O$_{8}$Pb$_{3}$Sn [P3$_{2}$21]
functional: DFT (r2SCAN)
total magnetic moment per atom: 0.00 μB per atom

D023 zirconium trialuminide [I4/mmm], (112)-oriented surface
functional: DFT (r2SCAN)
surface energy γ: 1.67 J/m^2

Be$_{2}$GeP$_{4}$Sn [I$\bar{4}$]
functional: r2SCANh
theoretical band-gap energy: 1.66 eV

Pd$_{2}$Th$_{5}$ [C2/c]
functional: DFT (r2SCAN)
formation energy from the elements: -0.39 eV/atom

Cu$_{3}$Se$_{4}$Te [Cmmm]
functional: r2SCAN+rVV10
hyperbolic bandwidth: 0.00 eV
C*: 6
CIELAB L*: 87
CIELAB red–green component: -3
b*: 6
smallest eigenvalue of the plasma frequency tensor: 4.68 eV

Rb2SnAs2 [Ibam]
functional: DFT (r2SCAN)
cell volume per atom: 36.9 Å^3/atom
lab value: volume = 36.15 Å³/atom (diffraction)

Al$_{5}$Ni$_{2}$Zr [I4/mmm]
functional: phonons alone in r2SCAN, at 300 K
r2SCAN electron mean free path at room temperature, including any spin-orbit correction: 13.9 nm
ρ$_{ph}$(300 K) from r2SCAN with any SOC correction: 13.62 μΩ-cm

zircon-type scandium arsenate
functional: hybrid DFT (HSE06)
cell volume per atom: 11.5 Å^3/atom

CuLaS$_{3}$Sr [Pnma]
functional: Boltzmann equation in r2SCAN
off-diagonal share of κ$_{lat}$ at room temperature with the r2SCAN meta-GGA: 9.88 %
lattice thermal conductivity anisotropy ratio κ$_{max}$/κ$_{min}$ at room temperature (BTE, r2SCAN): 1.39
lattice thermal conductivity along the least conductive direction at room temperature (BTE, r2SCAN): 2.01 W m-1 K-1
mode-averaged phonon linewidth normalized by frequency at room temperature with the r2SCAN meta-GGA: 2.8 %
average lattice thermal conductivity at room temperature from the Boltzmann transport equation with r2SCAN: 2.32 W m-1 K-1

B$_{3}$Hf$_{2}$ [Cmcm]
functional: DFT (r2SCAN)
mass density: 11.67 g/cm3
energy above the convex hull of competing phases: 7 meV per atom
atomisation energy per atom: 7.21 eV/atom
density of states at the Fermi energy: 0.23 per eV per atom

ordered AuTe0.5S0.5 [Cm, monoclinic]
functional: DFT (r2SCAN)
formation energy from the elements: -0.10 eV/atom

P$_{3}$Sc$_{7}$ [P6$_{3}$mc], (30$\bar{3}$1)-oriented surface
functional: r2SCAN+rVV10
surface energy γ: 1.55 J/m^2

Sn$_{5}$Te$_{6}$ [C2/m], temperature: 300
functional: hybrid DFT (HSE06)
relative weight of the four-phonon channel in the scattering of phonons that carry heat, from HSE06-based Boltzmann transport at room temperature: 13.6 %
phonon mean free path at 50% cumulative lattice thermal conductivity at room temperature (BTE, HSE06): 8.6 nm
HSE06 isotope effect P = κ$_{pure}$/κ$_{nat}$ − 1 on the lattice thermal conductivity at room temperature: 0.3 %

Ba3Ge2Sb4 [P21/c]
functional: r2SCAN+rVV10
theoretical band-gap energy: 0.71 eV

Ag$_{2}$Ge$_{2}$Sm [I4/mmm]
functional: r2SCAN, harmonic
r2SCAN wavenumber of the lowest Γ-point optical phonon (negative when imaginary): 70 1/cm
highest zone-centre mode frequency from r²SCAN, neglecting LO–TO splitting: 272 1/cm
minimum r2SCAN phonon frequency at cell-doubling zone-boundary points (negative if imaginary): 48 1/cm
largest imaginary phonon frequency (r2SCAN, given as negative, 0 if none): 0 1/cm
maximum phonon energy ħω_max (r²SCAN): 272 1/cm
first moment of the normalized r2SCAN phonon density of states: 123 1/cm

zinc gallate [Fd$\bar{3}$m], temperature: 300
functional: Boltzmann equation in PET-MAD, on a structure that the potential relaxed and DFT didn't
average phonon thermal conductivity at room temperature from Boltzmann transport with an ML potential: 21.18 W m-1 K-1
MLIP-BTE lattice thermal conductivity κ$_{L}$ in the best-conducting direction at room temperature: 21.18 W m-1 K-1
lattice thermal conductivity along the least conductive direction at room temperature (BTE, machine-learned potential): 21.18 W m-1 K-1
κ$_{ph}$ anisotropy ratio (max/min, 300 K, MLFF + BTE): 1.00
orientation-averaged phonon thermal conductivity at room temperature excluding phonon-isotope scattering (BTE with MLIP force constants): 21.54 W m-1 K-1
MLIP-predicted mean relative line width of the phonon modes at room temperature from the Peierls-Boltzmann equation: 1.60 %
lab value: thermal conductivity = 22.1 W/(m K) (spinel, single crystal, 298 K)